Benchmark for clinopyroxene CaMnGe2O6

Band gap: experiment: 3.44 eV (powder, diffuse reflectance) | calculated: r²SCAN+U+rVV10 1.85 eV; HSE 2.91 eV; r²SCAN 1.31 eV; r²SCAN+U 1.96 eV